| Compound | Symmetry | System | Theory | Remark | Result | measured |
|---|---|---|---|---|---|---|
| tetragonal RuNb | - | - | PBEsol | - | electronic density of states near the Fermi level (within about 0.2 eV) 1.168 states/eV per atom; average band velocity magnitude at E$_F$ 4.659 10⁵ m/s; G$_{VRH}$ 61.43 GPa; isotropic Young's modulus in the Voigt–Reuss–Hill (VRH) scheme 170.7 GPa; C11 347.8 GPa; C12 216.6 GPa | - |
| orthorhombic NiPtCo | Imm2, #44 | - | PBEsol | - | a-axis lattice constant 2.622 Å; unit cell dimension b 3.574 Å; c-axis lattice parameter 7.752 Å; mass density 14.30 g/cm³; average nearest-neighbor distance ⟨d$_{NN}$⟩ 2.532 Å; distance from nickel to the closest atom in its first coordination shell 2.528 Å | - |
| monoclinic V$_4$Mn$_3$SrO$_{12}$ | C2/m, #12 | - | PBE+U | - | formation enthalpy -2.45 eV/atom | - |
| rhombohedral ordered Cd$_{0.625}$Hg$_{0.375}$S$_{0.875}$Se$_{0.125}$ | R3m, #160 | uniaxial strain ε = +1.5% along [0001] | PBE | - | mean transverse strain ε$_{trans}$ -0.441 % | - |
| monoclinic Co$_3$Fe$_5$ | C2/m, #12 | (001) biaxial strain, ε = +1.2% | MACE-MPA-0 (machine-learned potential) | - | E(ε) − E(0) 3.621 meV atom⁻¹; mean biaxial stress (tension positive) 4.073 GPa | - |
| tetragonal TiNbHf$_2$O$_8$ | I$\bar{4}$2m, #121 | - | MACE-MPA-0+D3(BJ) (machine-learned potential) | - | volume 10.7 Å^3/atom | - |
| tetragonal Ru$_2$ScRbO$_6$ | I$\bar{4}$2m, #121 | - | WC | - | computed band gap E$_g$ 0.00 eV | - |
| YLaGeI$_2$ | - | free-standing 2D crystal, biaxial strain ε$_∥$ = +1.5% | PW91+SOC | - | hole eff. mass (directional harmonic avg.) 0.444 m0 | - |
| orthorhombic Ta$_3$CN$_2$ | Amm2, #38 | uniaxial strain ε = +2.25% along [010] | r2SCAN | - | computed band gap E$_g$ 0.00 eV | - |
| hexagonal copper(II) oxide | P6$_3$mc, #186 | - | MACE-MPA-0 (machine-learned potential) | without LO-TO splitting | highest-frequency Γ mode without LO–TO splitting 429 cm^-1 | CuO (monoclinic tenorite, C2/c): highest zone-centre phonon 633.5 cm⁻¹ (powder, in situ Raman) |
| orthorhombic Nb$_2$Hf$_3$Ti$_2$C$_7$ | Imm2, #44 | - | MACE-MPA-0 (machine-learned potential) | - | volume 11.6 Å^3/atom | - |
| cubic K$_3$TeF | Pm$\bar{3}$m, #221 | (001) biaxial strain, ε = +1.2% | PBE+D3 | doubtful | volume 29.5 Å^3/atom | - |
| trigonal NbHfCN | P3m1, #156 | - | r2SCAN | doubtful: it includes the strain energy of another functional's geometry | formation enthalpy -1.26 eV/atom | - |
| gallium(III) arsenide | - | - | PET-OMAD-S (machine-learned potential) | - | G$_{VRH}$ 37.59 GPa; isotropic Young's modulus in the Voigt–Reuss–Hill (VRH) scheme 94.24 GPa; C11 97.18 GPa; C12 46.98 GPa; C44 49.28 GPa | shear modulus 46.6 GPa, Young's modulus 117 GPa, C11 118.8 GPa (single crystal, 298 K, adiabatic), C12 53.4 GPa (cubic, 298 K), C44 60 GPa (cubic) |
| trigonal ordered SnS$_{1.5}$Se$_{0.5}$ | P3m1, #156 | cell parameters taken from W$_2$S$_3$Se | optB86b-vdW | - | electronic density of states near the Fermi level (within about 0.2 eV) 0.474 states/eV per atom | - |
| zircon (ZrSiO$_4$) | - | (100) biaxial strain, ε$_∥$ = +1.5%, ε$_⊥$ = 0 | HSE06@PBE | - | computed lowest direct band-gap energy E$_{dir}$ 6.989 eV | - |
| In2Ga2As3Sb | Cm | - | PBEsol | - | a-axis lattice constant 13.98 Å; unit cell dimension b 4.221 Å; c-axis lattice parameter 7.368 Å; mass density 5.548 g/cm³; average nearest-neighbor distance ⟨d$_{NN}$⟩ 2.531 Å; lattice parameter β (conventional cell) 100.0 degrees | - |
| rock-salt yttrium monophosphide | Fm$\bar{3}$m, #225 | - | PBEsol | - | electronic density of states near the Fermi level (within about 0.2 eV) 0.112 states/eV per atom | - |
| trigonal Al$_5$Sc$_2$BN$_8$ | P3m1, #156 | - | MACE-MPA-0 (machine-learned potential) | - | min. optical phonon freq. at Γ (imag. as negative) -57.57 cm^-1 | - |
| orthorhombic ordered Si$_{0.125}$Ge$_{0.875}$ | Amm2, #38 | [100]–[010] shear strain: +2.4% | PBE | - | average nearest-neighbor distance ⟨d$_{NN}$⟩ 2.459 Å; distance from germanium to the closest atom in its first coordination shell 2.440 Å; longest Ge bond length in the first coordination shell 2.498 Å | - |
| orthorhombic V$_2$Ni$_5$Ge$_5$ | Cmcm, #63 | - | PBE | - | volume 13.5 Å^3/atom | - |
| orthorhombic Al$_2$CuTi | Cmmm, #65 | cell parameters taken from TiTaAl$_2$ | PBEsol | - | electronic density of states near the Fermi level (within about 0.2 eV) 0.746 states/eV per atom; average band velocity magnitude at E$_F$ 3.574 10⁵ m/s; maximum atom-resolved spin moment 0.000 μ_B; Drude ħω_p (rms average over x, y and z) 4.684 eV; product of resistivity and electron mean free path, averaged over directions 10.68 10⁻¹⁶ Ω m² | - |
| monoclinic SnZnO$_2$ | Pm, #6 | - | PBE | - | formation enthalpy -1.14 eV/atom | - |
| L12 PdAu3 | Pm-3m | -1.5% uniaxial strain along [001] | EAM (force field) | - | min. optical phonon freq. at Γ (imag. as negative) 82.38 cm^-1 | - |
| rhombohedral AlZnScO$_4$ | R3m, #160 | (0001) biaxial strain, ε = +2% | rigid-ion Morse (force field) | - | volume 10.9 Å^3/atom | - |
| Heusler Ni$_2$MnGe | - | uniaxial strain ε = -3% along [001] | PBEsol | - | total magnetic moment per atom 0.96 μB per atom | - |
| cubic perovskite calcium hafnium oxide | - | - | PBE | - | a-axis lattice constant 4.121 Å; mass density 6.327 g/cm³; average nearest-neighbor distance ⟨d$_{NN}$⟩ 2.231 Å; distance from calcium to the closest atom in its first coordination shell 2.914 Å; longest Ca bond length in the first coordination shell 2.914 Å | - |
| monoclinic ordered In$_{0.75}$Ga$_{0.25}$Sb$_{0.25}$As$_{0.75}$ | Pm, #6 | - | PBE | - | volume 29.7 Å^3/atom | - |
| orthorhombic NiNa$_2$O$_2$ | Immm, #71 | uniaxial strain ε = +1% along [100] | LDA | without LO-TO splitting | highest-frequency Γ mode without LO–TO splitting 614 cm^-1 | - |
| tetragonal indium(II) telluride | - | uniaxial strain ε = -2.25% along [110] | PET-OMAD-S (machine-learned potential) | - | E(ε) − E(0) 1.779 meV atom⁻¹; axial stress under uniaxial loading (tensile positive) -0.835 GPa | - |
| YGe2NbO8 | I-4 | -1% uniaxial strain along [100] | PBE | - | computed band gap E$_g$ 2.87 eV | - |
| monoclinic ordered PtGe$_{0.5}$Si$_{0.5}$ | P2$_1$/m, #11 | (010) biaxial strain, ε = +0.5% | PET-OMat-S (machine-learned potential) | - | volume 16.2 Å^3/atom | - |